formula & symmetry & case & measured & theory & remark & result \\
\hline
orthorhombic Na$_{3}$ScAs$_{2}$ & Cmmm & pressurized to 8 GPa & - & PBE & - & V/N 24.6 Å^3/atom \\
tetragonal HfTiO$_{4}$ (hafnium titanate) & P$\bar{4}$m2 & same cell size and shape as HfZrO$_{4}$ & - & PBE & - & hole effective mass m$_{h}$* harmonically averaged over directions 1.483 mₑ \\
1T-HfS2 & P-3m1 & +1% uniaxial strain along [1-100] & - & PBE+D3(BJ) & doubtful & average electron effective mass 0.55 mₑ \\
Mg2CdZnO4 & P4/mmm & - & - & PBE & - & theoretical minimum vertical band gap 2.024 eV \\
tetragonal TiTaRu$_{2}$ & P4/mmm & - & - & PET-OMat-S (machine-learned potential) & - & formation energy -0.53 eV/atom \\
NiAs-type MnSb & P63/mmc & - & ordered moment 3.3 μB (NiAs type, powder, for Mn, 293 K, magnetic form factor extrapolated to zero scattering vector, neutron diffraction) & PBEsol & - & electronic DOS in a window of about ±0.2 eV centered on the Fermi energy 0.875 states/eV per atom; average Fermi velocity 3.164 10⁵ m/s; electron spin polarization in an energy window around E$_{F}$ -31.74 %; max. atomic spin moment m$_{s}$ 2.722 μB \\
monoclinic K$_{4}$Na$_{4}$SiGe$_{3}$As$_{8}$ & C2 & -3.6% (001) biaxial strain, out-of-plane dimension fixed & - & PBEsol+D3 & doubtful & hole effective mass m$_{h}$* harmonically averaged over directions 1.075 mₑ \\
orthorhombic CuAlBr$_{4}$ (cuprous aluminum tetrabromide) & Cmmm & - & - & r²SCAN+D3(BJ) & doubtful: it includes the strain energy of another functional's geometry & formation energy -1.03 eV/atom \\
rhombohedral SrTiO$_{3}$ (strontium titanium trioxide) & R3m & - & SrTiO3 (Pm-3m): Poisson's ratio 0.232 (bulk), Debye temperature 490 K; SrTiO3 (perovskite structure, Pm-3m): longitudinal speed of sound 8.03 km/s (polycrystal); SrTiO3 (perovskite, Pm-3m): transverse speed of sound 4.77 km/s (isotropic aggregate) & PET-OMAD-S (machine-learned potential) & doubtful: the cell is unstable against strain in DFT & elastic stiffness coefficient c$_{44}$ 48.98 GPa; Voigt-Reuss-Hill Poisson ratio ν$_{VRH}$ 0.290; longitudinal sound speed in the polycrystalline material 6.785 km/s; polycrystalline shear wave velocity 3.690 km/s; θ$_{D}$ from elastic constants 538.5 K \\
hexagonal Zr$_{3}$C$_{2}$N & P6$_{3}$/mcm & - & - & r²SCAN+D3(BJ)-ATM & doubtful: it includes the strain energy of another functional's geometry & formation energy -1.24 eV/atom \\
orthorhombic PbSi$_{3}$C$_{4}$ & Amm2 & - & - & PET-MAD-S 1.6 (machine-learned potential) & - & formation energy 0.33 eV/atom \\
cubic CsTlCl$_{3}$ (cesium thallium trichloride) & Fm$\bar{3}$m & -3% (001) biaxial strain, out-of-plane dimension fixed & - & r2SCAN & - & average electron effective mass 0.26 mₑ \\
monoclinic BaCoGaF$_{7}$ & C2 & - & - & PBE+U & - & unit cell dimension a 10.93 Å; b-axis lattice constant 9.983 Å; lattice constant c 5.668 Å; β (conventional cell) 117.7 ° \\
rhombohedral Al$_{5}$P$_{3}$As$_{2}$ & R3m & - & - & PBEsol & doubtful: it includes the strain energy of another functional's geometry & formation energy -0.51 eV/atom \\
VOBr & - & sheet, -0.75% biaxial strain in its plane & - & BLYP & - & electronic DOS in a window of about ±0.2 eV centered on the Fermi energy 0.829 states/eV per atom; electron spin polarization in an energy window around E$_{F}$ 100 %; max. atomic spin moment m$_{s}$ 1.869 μB \\
monoclinic GaScO$_{3}$ & Cm & same cell size and shape as GaAlO$_{3}$ & - & PBEsol & - & theoretical electronic band gap 3.56 eV \\
orthorhombic TiRhAl$_{2}$ & Pmc2$_{1}$ & - & - & PET-OMat-S (machine-learned potential) & - & lowest ω$_{opt}$(Γ) (< 0 if imaginary) 57.24 cm⁻¹ \\
orthorhombic AlB$_{3}$N$_{4}$ & Imm2 & - & - & rev-vdW-DF2 & - & average electron effective mass 0.51 mₑ \\
Sn2S3Se & Ima2 & +2% biaxial strain in the (001) plane, other dimensions held & - & PBE+D3 & - & theoretical electronic band gap 0.72 eV \\
orthorhombic Cd2SeSO8 & Amm2 & - & - & HSE06@PBE & - & theoretical electronic band gap 3.88 eV \\
paraelectric lithium metaniobate & - & - & volume 10.29 Å³/atom (diffraction) & MACE-MPA-0 (machine-learned potential) & - & V/N 11.2 Å^3/atom \\
Hf2Si2SO7 & Cm & - & - & PBEsol & - & hole effective mass m$_{h}$* harmonically averaged over directions 1.506 mₑ \\
hexagonal TiSiC$_{2}$ & P6$_{3}$mc & same cell size and shape as HfSiC$_{2}$ & - & PBE & - & lowest ω$_{opt}$(Γ) (< 0 if imaginary) 97.34 cm⁻¹; mean electronic dielectric constant ε$_{∞}$ 12.93; n$_{∞}$ (orientational average) 3.596 \\
AlBN2 & P3m1 & +2.4% uniaxial strain along [0001] & - & PBE & - & lowest ω$_{opt}$(Γ) (< 0 if imaginary) 305.2 cm⁻¹ \\
orthorhombic Ti$_{2}$NbGe$_{6}$ & C222 & biaxial ε$_{∥}$ = -2%, (010) plane & - & r2SCAN & - & V/N 15.4 Å^3/atom \\
monoclinic Zn$_{2}$Mn$_{3}$O$_{8}$ & C2/m & - & - & PBE+U & - & unit cell dimension a 9.860 Å; b-axis lattice constant 5.783 Å; lattice constant c 5.011 Å; β (conventional cell) 101.8 ° \\
orthorhombic Y$_{2}$Mn$_{2}$AlSb & Amm2 & - & - & RPBE & - & electronic DOS in a window of about ±0.2 eV centered on the Fermi energy 1.156 states/eV per atom; electron spin polarization in an energy window around E$_{F}$ -28.21 %; max. atomic spin moment m$_{s}$ 3.232 μB \\
rhombohedral InAlCuO$_{4}$ & R3m & - & - & PBEsol & doubtful: it includes the strain energy of another functional's geometry & formation energy -1.79 eV/atom \\
trigonal Al$_{2}$SeS & P3m1 & ordered P3m1 structure with 0% unlike-atom pairs & - & LDA & doubtful: it includes the strain energy of another functional's geometry & relative energy vs. the P$\bar{6}$m2 ordering with 33% heteroatomic pairs -0.056 meV per atom \\
hexagonal GaS (gallium monosulfide) & P6$_{3}$mc & same cell size and shape as GaSe & unstrained GaS (phase not stated): band gap 2.5 eV (indirect, bulk) & HSE06@PBE & - & theoretical electronic band gap 1.59 eV \\
cubic NaV$_{2}$O$_{4}$ & Fd$\bar{3}$m & - & NaV2O4 (C2/c): volume 11.58 Å³/atom (293 K, diffraction) & MACE-MPA-0 (machine-learned potential) & - & V/N 12.1 Å^3/atom \\
InGaAlSb3 & Cm & - & - & PBEsol & - & V/N 30.6 Å^3/atom \\